Computed values

In4Se3S (P3m1)
functional: SevenNet-0+D3(BJ) (machine-learned potential)
remark: without LO-TO splitting
highest zone-center phonon: 263 cm⁻¹

body-centered tetragonal zinc(II) oxide, uniaxial [100] strain of -0.75%
functional: PBEsol
remark: without LO-TO splitting
highest zone-center phonon: 572 cm⁻¹
measured: unstrained ZnO (P63mc): highest zone-centre phonon 551.7 cm⁻¹ (single crystal, 10 K, inelastic neutron scattering)

CaMgS2 (R-3m)
functional: PBE
remark: doubtful; without LO-TO splitting
highest zone-center phonon: 366 cm⁻¹

TiNb7 (P2/m)
functional: SevenNet-0 (machine-learned potential)
remark: without LO-TO splitting
highest zone-center phonon: 154 cm⁻¹

TiW (Pm-3m), +2.4% uniaxial strain along [111], other dimensions held
functional: PBE
remark: without LO-TO splitting
highest zone-center phonon: 231 cm⁻¹

Li2BiCl5 (I4/m)
functional: SevenNet-l3i5+D3(BJ) (machine-learned potential)
remark: without LO-TO splitting
highest zone-center phonon: 488 cm⁻¹

PdNi3 (Cmmm)
functional: MACE-MPA-0 (machine-learned potential)
remark: without LO-TO splitting
highest zone-center phonon: 271 cm⁻¹

CdHgSeTe (P3m1), uniaxial [0001] strain of -0.5%
functional: PET-OMAD-S (machine-learned potential)
remark: without LO-TO splitting
highest zone-center phonon: 161 cm⁻¹

AuZr2 (I4/mmm)
functional: PET-OMat-S (machine-learned potential)
remark: without LO-TO splitting
highest zone-center phonon: 199 cm⁻¹

C11b niobium disilicide, (001) biaxial strain, ε_∥ = +1%, ε_⊥ = 0
functional: LDA
remark: without LO-TO splitting
highest zone-center phonon: 332 cm⁻¹

Rb2PtS2 (Immm)
functional: PBE
remark: without LO-TO splitting
highest zone-center phonon: 332 cm⁻¹

VNb2TaO8 (P2/m)
functional: MACE-MPA-0 (machine-learned potential)
remark: without LO-TO splitting
highest zone-center phonon: 691 cm⁻¹

Li4Cl3Br (Cmmm), uniaxial [100] strain of -3%
functional: PBE
remark: without LO-TO splitting
highest zone-center phonon: 402 cm⁻¹

In3P2Sb (I-4m2)
functional: MACE-MPA-0 (machine-learned potential)
remark: without LO-TO splitting
highest zone-center phonon: 298 cm⁻¹
measured: In3P2Sb (alloy, F-43m): highest zone-centre phonon 295 cm⁻¹ (film, room-temperature Raman scattering)

SnSi5 (P-3m1), lattice fixed to that of GeSi5
functional: PBEsol
remark: without LO-TO splitting
highest zone-center phonon: 519 cm⁻¹

Mg3ZnO4 (R-3m), +1% uniaxial strain along [11-20], other dimensions held
functional: MACE-MPA-0 (machine-learned potential)
remark: without LO-TO splitting
highest zone-center phonon: 572 cm⁻¹

CaF2-type nickel disilicide
functional: GFN1-xTB (tight binding)
remark: without LO-TO splitting
highest zone-center phonon: 185 cm⁻¹

Li2CaSiO4 (lithium calcium orthosilicate) (P3121)
functional: MACE-MPA-0 (machine-learned potential)
remark: without LO-TO splitting
highest zone-center phonon: 943 cm⁻¹

NiPbC (F-43m)
functional: r2SCAN
remark: without LO-TO splitting
highest zone-center phonon: 206 cm⁻¹

K3HI2 (P4/mmm), on the lattice of Rb3HI2
functional: PET-OMat-S+D3(BJ) (machine-learned potential)
remark: without LO-TO splitting
highest zone-center phonon: 612 cm⁻¹

Ga4As3P (P-43m), lattice fixed to that of In4As3P
functional: PBEsol
remark: doubtful: the pseudopotential, basis or grid may have caused an error; without LO-TO splitting
highest zone-center phonon: 265 cm⁻¹

STAS (Sr3Al3Si2TaO14)
functional: SevenNet-l3i5+D3(BJ) (machine-learned potential)
remark: without LO-TO splitting
highest zone-center phonon: 968 cm⁻¹

CdHgMg2Se4 (Pmm2), [010]–[100] shear strain: +4.5%
functional: PET-OMAD-S (machine-learned potential)
remark: without LO-TO splitting
highest zone-center phonon: 277 cm⁻¹

hexagonal close-packed iridium, biaxial ε_∥ = -1%, (0001) plane
functional: PBEsol
remark: without LO-TO splitting
highest zone-center phonon: 203 cm⁻¹